amorphous W₂C, ISPIN = 1
functional: r²SCAN
remark: not checked against measurements; a learned potential made the glass
mass density (ρ_m): 16.52 g/cm3
density of states at the Fermi level: 0.44 states/(eV atom)

Ge substituting for one Si atom in the outermost atomic layer of Si-terminated Mo₃Si(110)
functional: rev-vdW-DF2
vertical position of Ge above the clean surface's outermost atoms: 0.12 Å
Ge off-centering distance: 0.12 Å
d_min(Ge–Mo): 2.64 Å
Bader net atomic charge Q(Ge): -0.47 e
maximum displacement of the host atoms: 0.03 Å

the gas-phase dissociation B(NH2)2 → B(NH2) + NH2
functional: ωB97M-V//ωB97X-D3(BJ)
remark: not checked against measurements
BDE(0 K): 3.81 eV

Dy-doped polar orthorhombic Hf₀.₅Zr₀.₅O₂ (Pca2₁) with Dy on 6.25% of cation sites and charge-compensating vacancies on 1.56% of O sites, 0 GPa, Hf₁₅Zr₁₅Dy₂O₆₃ quasirandom supercell, single configuration, single domain, 1-axis on the long axis, 3-axis on the polarization vector as defined from cubic fluorite
functional: r²SCAN+rVV10
clamped-ion piezoelectric coefficient e33: 0.60 C m⁻²
e33, ionic part: -2.06 C m⁻²
C33 at fixed internal atomic coordinates: 429 GPa

monoclinic (P21/c) Hf0.5Zr0.5O2 with La on 12.5% of the cation sites and compensating vacancies on 3.12% of the O sites, stress-free, one quasi-random Hf14Zr14La4O62 cell
functional: r²SCAN
remark: not checked against measurements
ΔE relative to the polar Pca2_1 phase: -15.9 meV per formula unit

Ti₃AlC(001)/a-HfO₂/Ti₃AlC(001) MIM structure, Al atom (bonded to 7 Ti at 2.68 to 2.92 Å and 1 Hf at 2.75 Å; 3.8 Å from the defect's centre; 0.3 Å into the electrode from the electrode's outer plane) at Si on Hf's site (3.2 Å into the amorphous HfO2 from the electrode's outer plane) in a stack
functional: r²SCAN ΔSCF
remark: atoms' shifts narrowly missed their lab check; one small model of the interface; the stack's own moments are left out; the frozen core made Al's shifts 12% off in test molecules
shift in the aluminum 2p binding energy from its average in the interior of the electrode in the structure without the defect: -0.64 eV

gas-phase DEA pathway from WF₅(SH) to the fragment anion SH⁻ and its neutral counterpart WF₅
functional: ωB97M-V//ωB97X-D3(BJ)
remark: not checked against measurements
reaction threshold energy from thermochemistry at 0 K: -0.10 eV

tetragonal (P42/nmc) Hf0.5Zr0.5O2 with Ge on 6.25% of the cation sites, clamped to the polar phase's (001) plane at +1% biaxial strain, in its own lowest orientation, one quasi-random Hf15Zr15Ge2O64 cell
functional: r²SCAN+rVV10
remark: the tetragonal cell is distorted, and is tetragonal only on average
mean Born charge of germanium: 3.95 e
mean Born charge of hafnium: 5.21 e
mean Born charge of zirconium: 5.30 e
mean Born charge of oxygen: -2.59 e

ditantalum nitride (P-31m, trigonal)
functional: r²SCAN
a-axis lattice constant: 5.290 Å
unit cell dimension c: 4.931 Å
experiment: a = 5.285, c = 4.919 Å

the gas-phase reaction SiMe2(OMe)2 → SiMe2(OMe) + OMe
functional: r²SCAN-D4//PBE0-D3(BJ)
remark: not checked against measurements
DH_298 (bond dissociation enthalpy): 469.4 kJ mol⁻¹

Ge(100)-(2×1), with one Br on each dimer atom, etch step (*Ge)2(*GeBr)GeBr + HBr(g) → (*Ge)2GeBr2 + *GeHBr (HBr breaking the Ge-Ge dimer bond), 1.28 nm² cell
functional: RPBE//r²SCAN+rVV10
remark: r2SCAN+rVV10 missed its lab check on barriers
intrinsic activation barrier (referenced to the adsorbed reactants): 2.33 eV
transition-state energy relative to the separated reactants: 2.38 eV
activation energy of the reverse reaction: 0.98 eV
overall E_a (max. rise from any state to a later state): 2.38 eV

quartz (silica) (P3₂21, trigonal), substitutional Pb impurity at the Si site, charge +1, spin 1/2, about C1 symmetry, nucleus: Si with 4 O at 1.60 to 1.64 Å, 3.79 Å from the atom with the most spin
functional: DD-PBE0 on HSE06 geometries
remark: HSE06, which gave the structure, may spread the hole too far
net unpaired spin inside the atomic Voronoi polyhedron: 0.000 electrons

gas-phase ion-pair dissociation e⁻ + HfBr₃ → HfBr₂⁺ + Br⁻ + e⁻
functional: B2GP-PLYP-D3(BJ)//ωB97X-D3(BJ)
remark: not checked against measurements
reaction threshold energy from thermochemistry at 0 K: 8.65 eV

4H-SiC (P63mc), interstitial Co, net spin 1 μB at charge 0 and 0 μB at charge -1
functional: HISS
remark: one charge is never the lowest (negative U); such barriers missed their lab check, and real ones can be far lower
classical electron-capture energy barrier from the crossing of the configuration-coordinate curves, initial charge 0: 0.46 eV
electron capture barrier from Marcus theory (initial charge state 0): 0.36 eV

molybdenum disilicide (I4/mmm, tetragonal), antisite Mo on the Si sublattice
functional: PBEsol + dilute-defect thermodynamics
remark: not checked against measurements; it's magnetic in only some functionals
effective defect formation energy in the stoichiometric compound at low temperature: 4.99 eV

rutile TiO2, (100) film strained 50% of the way to the lattice of WO2, space group Pnnm
functional: DD-PBE0 on r²SCAN+rVV10 geometries
remark: not checked against measurements; its symmetry isn't settled
calculated band gap: 3.15 eV